First-principles data

Ag2AuCl3 (P-3m1) / PBEsol / mean atomic volume: 20.2 Å^3/atom
MoTiSTe3 (P3m1) / r2SCAN+rVV10 (remark: doubtful: it includes the strain energy of another functional's geometry) / formation energy per atom: -0.70 eV per atom
SiGeO4 (Cmmm), -0.75% biaxial strain in the (001) plane / PBEsol / computed band gap: 3.14 eV
PdCoGe2 (Pmn2_1), uniaxial [100] strain of +3%, laterally clamped / PW91 / density of states within about 0.2 eV of the Fermi energy: 0.419 states/eV per atom / E_strain: 6.091 meV atom⁻¹ / σ (uniaxial, tension positive): 4.330 GPa
PdCo2Si6 (P-3m1) / PET-OMat-S (machine-learned potential) / bulk modulus: 140 GPa
Sn2NBr, free-standing 2D crystal / PBE / computed direct gap E_g,dir: 0.763 eV
In3Al4P3As4 (R3m), -0.8% uniaxial strain along [0001] / PET-OMat-S (machine-learned potential) / E_strain: 0.541 meV atom⁻¹ / σ (uniaxial, tension positive): -0.888 GPa
galena (PbS) (Fm-3m) / GW (G0W0@PBE) / computed direct gap E_g,dir: 0.624 eV; vs lab value: smallest direct gap = 0.41 eV (rocksalt, 300 K)
rock-salt titanium nitride / PBEsol / mean atomic volume: 9.3 Å^3/atom; vs lab value: volume = 9.49 Å³/atom (diffraction)
InB2P3 (P-6m2) / PBE+D3(BJ) / crystal density: 3.965 g/cc / nearest-neighbor distance averaged over all atoms: 2.088 angstrom / length of lattice vector a: 3.250 angstrom / unit-cell parameter c: 21.01 angstrom / mean P-site bond distance (CN = 3): 2.134 angstrom
NbTaLi2P2F2 (P-6m2) / PBEsol / density of states within about 0.4 eV of the Fermi energy: 0.435 states/eV per atom
θ-Al2O3 (C2/m), +1% biaxial strain in the (001) plane / PBEsol / length of lattice vector a: 11.93 angstrom / b-axis length: 2.950 angstrom / unit-cell parameter c: 5.610 angstrom / crystal density: 3.538 g/cc / nearest-neighbor distance averaged over all atoms: 1.797 angstrom / minimum distance from O to its nearest neighbors: 1.762 angstrom; vs lab value: Al2O3 (C2/m): a = 11.86, c = 5.63 Å (powder, X-ray diffraction, on the paper's own axes); unstrained Al2O3 (θ, C2/m): density = 3600 kg/m³ (approximate value)
MoW2Nb (Pm), under uniaxial strain of +1.5% in the [100] direction / PBE / density of states within about 0.2 eV of the Fermi energy: 0.423 states/eV per atom / Fermi velocity averaged over the Fermi surface: 7.405 10⁵ m/s / E_strain: 2.591 meV atom⁻¹ / σ (uniaxial, tension positive): 3.524 GPa
Zn4Cu2AuCo (Pmmm) / PBEsol / computed band gap: 0.00 eV
Pb4Sn2P2O13 (Imm2) / PBE / formation energy per atom: -1.51 eV per atom
InGaZnO4 (IGZO) (R3m) / PBE / conduction-band effective mass: 0.18 m₀; vs lab value: InGaZnO4 (amorphous): electron mass = 0.34 m_e
GaIn2ScN4 (Cmmm), +1.2% equibiaxial strain in (001) / CHGNet 0.3.0+D3(BJ) (machine-learned potential) / mean atomic volume: 11.7 Å^3/atom
SrYPd4C4 (F222) / MACE-MPA-0 (machine-learned potential) (remark: without LO-TO splitting) / highest optical phonon frequency at Γ: 466 cm^-1
V7Ta3Ge6 (P-62m), +4.5% equibiaxial strain in (10-10) / SevenNet-0 (machine-learned potential) / mean atomic volume: 15.6 Å^3/atom
TiNbO4 (P-4m2) / PBE / density of states within about 0.2 eV of the Fermi energy: 0.654 states/eV per atom / DOS spin polarization near E_F: 89.38 % / largest local spin magnetic moment μ_spin: 0.483 Bohr magnetons
ordered GaP0.25As0.75 (Pmm2) / PET-MAD-S 1.6 (machine-learned potential) / mean atomic volume: 22.1 Å^3/atom
Ru2Ba3KO9 (P6_3/mmc) / PBE / crystal density: 5.183 g/cc / nearest-neighbor distance averaged over all atoms: 2.143 angstrom / length of lattice vector a: 5.891 angstrom / unit-cell parameter c: 17.00 angstrom / mean K-site bond distance (CN = 6): 2.633 angstrom
TiTaC2 (R-3m) / r²SCAN / density of states within about 0.2 eV of the Fermi energy: 0.277 states/eV per atom / Fermi velocity averaged over the Fermi surface: 7.249 10⁵ m/s
α-quartz silica / LDA / mean atomic volume: 12.2 Å^3/atom; vs lab value: volume = 12.58 Å³/atom (diffraction)
Ti2ZrO6 (C222) / PW91 (remark: doubtful: it includes the strain energy of another functional's geometry) / formation energy per atom: -3.12 eV per atom
Nb4BPTe2 (P-3m1), -1.5% biaxial strain in the (0001) plane / PBE / density of states within about 0.2 eV of the Fermi energy: 0.589 states/eV per atom / E_strain: 4.152 meV atom⁻¹ / direction-averaged in-plane stress σ_ip (positive for tension): -2.237 GPa
VHfS4, free-standing 2D crystal, biaxially strained in plane by +4% / MS2 / CBM depth below vacuum: 6.29 eV
Hf2N (dihafnium nitride) (P4_2/mnm), 4 GPa / r²SCAN / ΔV/V: -1.834 %
ordered In0.75Ga0.25Se (Cmmm), fixed In3GaTe4 cell / PBEsol / density of states within about 0.2 eV of the Fermi energy: 0.376 states/eV per atom
NiAl2 (I4/mmm), -0.5% biaxial strain in the (001) plane / LDA / density of states within about 0.2 eV of the Fermi energy: 0.269 states/eV per atom / Fermi velocity averaged over the Fermi surface: 7.903 10⁵ m/s
Sc2AlLaO6 (R32) / MACE-MPA-0 (machine-learned potential) / bulk modulus: 136 GPa
NiCoRuSi6 (P3m1), +1% equibiaxial strain in (10-10) / PBEsol / density of states within about 0.2 eV of the Fermi energy: 0.376 states/eV per atom / E_strain: 1.596 meV atom⁻¹ / direction-averaged in-plane stress σ_ip (positive for tension): 1.988 GPa